{"compound": "wolframite nickel tungstate", "method": "PBEsol", "remark": "not the ground state", "magnetic moment [μ_B/atom]": 0.3}
{"compound": "La2 Nd1 Pd4 Y1", "space_group": "Cm, no. 8", "method": "rVV10+U", "magnetic moment [μ_B/atom]": 0.4}
{"compound": "Heusler MnCo2Sn", "system": "applied [110]–[001] shear of +3.38%", "method": "PBEsol", "magnetic moment [μ_B/atom]": 1.3, "experiment": "unstrained MnCo2Sn (Fm-3m): saturation moment per atom 1.258 μB (5 K, SQUID magnetometry)"}
{"compound": "Co2 Ge1 Zr1", "space_group": "Immm, no. 71", "method": "HISS", "magnetic moment [μ_B/atom]": 0.6}
{"compound": "Co1 Ni1 O2", "space_group": "R-3m, no. 166", "system": "lattice fixed to that of PtCoO2", "method": "PBEsol", "magnetic moment [μ_B/atom]": 0.1}
{"compound": "Rh2Cu3", "space_group": "I4/mmm", "method": "HSE06", "remark": "doubtful", "magnetic moment [μ_B/atom]": 0.5}
{"compound": "Ge3 Mn4 Pb1 Sr2", "space_group": "Amm2, no. 38", "method": "SOGGA", "magnetic moment [μ_B/atom]": 0.8}
{"compound": "Co1 Ru1 W1", "space_group": "Imm2, no. 44", "method": "r2SCAN", "magnetic moment [μ_B/atom]": 0.6}
{"compound": "Ce1 Rb1 S2", "space_group": "R-3m, no. 166", "system": "uniaxial strain ∥ [1-100]: +2.4%, transverse dimensions constant", "method": "PBEsol", "magnetic moment [μ_B/atom]": 0.2}
{"compound": "Cs2MoOBr5", "space_group": "I4mm", "system": "+3% biaxial strain in the (001) plane", "method": "PBEsol+U", "magnetic moment [μ_B/atom]": 0.1}
{"compound": "Co1 N1 Zn3", "space_group": "P4/mmm, no. 123", "method": "LDA", "magnetic moment [μ_B/atom]": 0.1}
{"compound": "Mo1 S5 Se3 V3", "space_group": "P3m1, no. 156", "system": "lattice fixed to that of W3MoS5Se3", "method": "r2SCAN+D3(BJ)", "magnetic moment [μ_B/atom]": 0.2}
{"compound": "chromium tetraphosphide", "space_group": "Immm, no. 71", "method": "optB88-vdW", "magnetic moment [μ_B/atom]": 0.3}
{"compound": "Mn5Si", "space_group": "R32", "method": "HISS", "magnetic moment [μ_B/atom]": 3.5}
{"compound": "Ba2 La1 O6 Ru1", "space_group": "R-3, no. 148", "system": "[0001] axis strained uniaxially by +1%", "method": "PBEsol", "remark": "not the ground state", "magnetic moment [μ_B/atom]": 0.3}
{"compound": "Gd2Co2Si3Ge3", "space_group": "C2", "method": "v2-sregTM", "magnetic moment [μ_B/atom]": 1.4}
{"compound": "Ni1 O6 Zn5", "space_group": "C2/m, no. 12", "system": "applied [100]–[010] shear of +3%", "method": "r2SCAN+rVV10", "magnetic moment [μ_B/atom]": 0.2}
{"compound": "MnNiO2", "space_group": "Cmmm", "system": "at 12 GPa", "method": "HSE06", "magnetic moment [μ_B/atom]": 1.2}
{"compound": "chromium dioxide", "space_group": "Fm-3m, no. 225", "system": "lattice fixed to that of WO2", "method": "HSE06", "magnetic moment [μ_B/atom]": 0.7, "experiment": "unstrained CrO2 (rutile, P42/mnm): saturation moment per atom 0.6667 μB (powder, 10 K, magnetometry)"}
{"compound": "L12 trinickel aluminide", "method": "SOGGA", "magnetic moment [μ_B/atom]": 0.2, "experiment": "saturation moment per atom 0.0575 μB (L12)"}
{"compound": "La1 Mn2 Si2", "space_group": "I4/mmm, no. 139", "method": "vdW-DF-cx", "magnetic moment [μ_B/atom]": 0.7, "experiment": "saturation moment per atom 0.616 μB (ThCr2Si2 type, powder, 4.2 K, at 20 kOe, Faraday method)"}
{"compound": "Al1 Cr1 F6", "space_group": "R-3, no. 148", "method": "PBEsol", "magnetic moment [μ_B/atom]": 0.4}
{"compound": "ilmenite NiTiO3", "space_group": "R-3", "system": "+1.5% uniaxial strain along [1-100]", "method": "r2SCAN+rVV10", "remark": "not the ground state", "magnetic moment [μ_B/atom]": 0.4, "experiment": "unstrained NiTiO3 (R-3): saturation moment per atom 0.446 μB (in a saturating field, 1.5 K, pulsed-field magnetisation)"}
{"compound": "HfWCu4", "space_group": "F-43m", "system": "on the lattice of HfWZn4", "method": "HSE06", "magnetic moment [μ_B/atom]": 0.6}